Computed values

revTPSS run on hexagonal AlN (No. 194), uniaxially strained by +1.5% along [11-20] (remark: without LO-TO splitting) finished: highest optical phonon frequency at Γ = 780 cm⁻¹ [observed: AlN (F-43m): highest zone-centre phonon = 646 cm⁻¹ (film, infrared spectroscopic ellipsometry)]
PET-OMat-S (machine-learned potential) run on rhombohedral Ni3In2PBr (No. 160) (remark: without LO-TO splitting) finished: highest optical phonon frequency at Γ = 412 cm⁻¹
PET-MAD-S 1.6 (machine-learned potential) run on trigonal PbGe7 (No. 156) (remark: without LO-TO splitting) finished: highest optical phonon frequency at Γ = 275 cm⁻¹
DFT-PBE run on GeSe, nanosheet, under an in-plane biaxial strain of -1.5% (remark: without LO-TO splitting) finished: highest optical phonon frequency at Γ = 228 cm⁻¹
DFT-PBEsol run on Zr2HfN3 (P-3m1) (remark: without LO-TO splitting) finished: highest optical phonon frequency at Γ = 527 cm⁻¹
PET-MAD-S 1.6 (machine-learned potential) run on Al2AsSb (R3m), -2% uniaxial strain along [11-20] (remark: without LO-TO splitting) finished: highest optical phonon frequency at Γ = 355 cm⁻¹
WC run on cubic LaB6 (No. 221) (remark: without LO-TO splitting) finished: highest optical phonon frequency at Γ = 1281 cm⁻¹ [observed: highest zone-centre phonon = 1258 cm⁻¹ (A1g, highest Raman-active mode, Raman scattering)]
DFT-r2SCAN run on IrSn2 (Fm-3m) (remark: without LO-TO splitting) finished: highest optical phonon frequency at Γ = 150 cm⁻¹
DFT-PBEsol run on rock-salt InN, same cell size and shape as HfN (remark: without LO-TO splitting) finished: highest optical phonon frequency at Γ = 381 cm⁻¹ [observed: InN (F-43m): highest zone-centre phonon = 457 cm⁻¹ (film, Raman scattering)]
DFT-r2SCAN run on cubic AgRu3 (No. 221) (remark: doubtful; without LO-TO splitting) finished: highest optical phonon frequency at Γ = 222 cm⁻¹
PW91 run on tetragonal NiCuAl2 (No. 123), under biaxial strain of +3.6% in the (001) plane, other dimensions fixed (remark: without LO-TO splitting) finished: highest optical phonon frequency at Γ = 324 cm⁻¹
DFT-r2SCAN run on rhombohedral Sc2O3 (No. 167), uniaxially strained by -1% along [1-100] (remark: without LO-TO splitting) finished: highest optical phonon frequency at Γ = 653 cm⁻¹ [observed: unstrained Sc2O3 (Ia-3): highest zone-centre phonon = 669 cm⁻¹ (powder, Raman)]
SevenNet-0 (machine-learned potential) run on monoclinic B4Al4NP7 (No. 8) (remark: without LO-TO splitting) finished: highest optical phonon frequency at Γ = 800 cm⁻¹
PET-OMat-S (machine-learned potential) run on trigonal Sn3C9Si4 (No. 156) (remark: without LO-TO splitting) finished: highest optical phonon frequency at Γ = 1202 cm⁻¹
rVV10 run on hexagonal NbW3Se8 (No. 187), under biaxial strain of +3% in the (0001) plane, other dimensions fixed (remark: without LO-TO splitting) finished: highest optical phonon frequency at Γ = 283 cm⁻¹
PET-OMat-S (machine-learned potential) run on rhombohedral Ta3CrVC5 (No. 160) (remark: without LO-TO splitting) finished: highest optical phonon frequency at Γ = 655 cm⁻¹
DFT-PBE run on quartz (SiO2) (No. 154), ε_biax = -1% in the (0001) plane (remark: without LO-TO splitting) finished: highest optical phonon frequency at Γ = 1134 cm⁻¹ [observed: unstrained SiO2 (P3221): highest zone-centre phonon = 1157 cm⁻¹ (1.5 K, infrared reflectivity fit)]
PET-MAD-S 1.6 (machine-learned potential) run on tetragonal SnScSbS4 (No. 119) (remark: without LO-TO splitting) finished: highest optical phonon frequency at Γ = 261 cm⁻¹
DFT-PBEsol run on hexagonal Lu2O3, ε_biax = +0.75% in the (0001) plane (remark: without LO-TO splitting) finished: highest optical phonon frequency at Γ = 522 cm⁻¹ [observed: unstrained Lu2O3 (Ia-3): highest zone-centre phonon = 612 cm⁻¹ (Raman)]
SevenNet-l3i5 (machine-learned potential) run on MgH2TeO5 (C2/c) (remark: without LO-TO splitting) finished: highest optical phonon frequency at Γ = 3157 cm⁻¹
PET-MAD-S 1.6 (machine-learned potential) run on hexagonal Mg2MoC2F (No. 187) (remark: without LO-TO splitting) finished: highest optical phonon frequency at Γ = 707 cm⁻¹
DFT-PBE run on tetragonal Fe2CoIn (No. 123) (remark: without LO-TO splitting) finished: highest optical phonon frequency at Γ = 250 cm⁻¹
DFT-r2SCAN run on tetragonal NaYAsBr (No. 123), ε_biax = -3% in the (001) plane (remark: without LO-TO splitting) finished: highest optical phonon frequency at Γ = 227 cm⁻¹
DFT-PBEsol run on vacancy-ordered double perovskite Cs2SnCl6 (No. 225) (remark: without LO-TO splitting) finished: highest optical phonon frequency at Γ = 292 cm⁻¹ [observed: highest zone-centre phonon = 308 cm⁻¹ (vacancy-ordered double perovskite, powder, Raman spectroscopy)]